Computed values

YScInN3 [P-3m1], P-3m1 order with 0% unlike pairs / DFT (PBE) / volume 13 Å³/atom
AgNiCu2Al4 [Pmmm] / DFT (PBEsol) / volume 13 Å³/atom
W3Re [Immm], uniaxial strain ε = -0.8% along [010] / EAM (force field) / volume 15 Å³/atom
AlBiO4 [P3221] / SevenNet-l3i5+D3(BJ) (machine-learned potential) / volume 15 Å³/atom
SnGeSi [P3m1], uniaxial strain ε = -3% along [11-20] / GFN1-xTB (tight binding) / volume 26 Å³/atom
L10 NiFe / DFT (PBE) / volume 11 Å³/atom; vs experimental value: volume 11.49 Å³/atom (diffraction)
MnFeCr4S8 [F-43m] / MACE-MPA-0 (machine-learned potential) (remark: not the ground state) / volume 18 Å³/atom
hexagonal TiB2, (11-20)-plane biaxial strain: -1% / SevenNet-0 (machine-learned potential) / volume 8 Å³/atom; vs experimental value: unstrained TiB2 (P6/mmm): volume 8.59 Å³/atom (diffraction)